Simulation summary

Co3Ni5B4 (#38), biaxial ε∥ = -1%, (001) plane / PET-OMat-S (machine-learned potential) / total energy per atom referenced to zero strain 2.422 meV/atom / average in-plane stress (σxx + σyy)/2 (tensile > 0) -4.540 GPa
SnO2 (#137) / r2SCANh / calculated direct band gap 2.526 eV; vs measured: SnO2 (P42/mnm): band gap = 3.6 eV (bulk)
Ga3AlN4 (#156) / DFT-PBEsol / lattice constant a 3.164 Å / unit cell dimension c 10.28 Å / density ρ 5.444 g/cm3 / mean nearest-neighbour (NN) spacing 1.924 Å / distance from gallium to the closest atom in its first coordination shell 1.936 Å / longest Ga–X distance (X = first-shell neighbor) 1.959 Å
Ba2HfTiO6 (P4/mmm), at 1.5 GPa / DFT-PBEsol / wavenumber of the lowest-lying optical phonon at the Brillouin zone centre (negative if imaginary) -245.2 cm⁻¹ / mean high-frequency relative permittivity 5.607 / orientationally averaged refractive index in the long-wavelength limit 2.368
HfVS4, isolated sheet / LDA (VWN) / magnetic moment 0.1 μB per atom
BiGaPAs (Pmm2) / PBE+D3(BJ) / formation energy from the elements 0.1 eV/atom
WMoSe4 (#187), biaxial ε∥ = -1.2%, (0001) plane / GW (G₀W₀@PBE) / calculated E_gap 1.2 eV; vs measured: Mo0.5W0.5Se2 (monolayer, P63/mmc): optical gap = 1.65 eV (monolayer, 12 K, photoluminescence)
Cd2Zn3S5 (R3m), -1% biaxial strain in the (11-20) plane / Stillinger-Weber (force field) / V/N 21 Å^3/atom
B2 CoFe (#221), [110] axis strained uniaxially by -3% / DFT-r2SCAN / wavenumber of the lowest-lying optical phonon at the Brillouin zone centre (negative if imaginary) 268.4 cm⁻¹
BaFBr (#216), at a pressure of 4 GPa / DFT (LDA) / lattice constant a 6.803 Å / density ρ 4.983 g/cm3 / mean nearest-neighbour (NN) spacing 2.946 Å / average of the 4 shortest interatomic distances from the Br site 2.946 Å; vs measured: BaFBr (P4/nmm) at ambient pressure: density = 4.96 g/cm³ (291 K)
CsPbI2Br perovskite (#123) / DFT-PBEsol / hole effective mass (harmonic mean over directions) 0.121 mₑ
ThCr2Si2-type Co2TlS2 (#139) / DFT-PBE / magnetic moment 0.4 μB per atom; vs measured: net moment = 0.328 μB/atom (from the saturation magnetisation)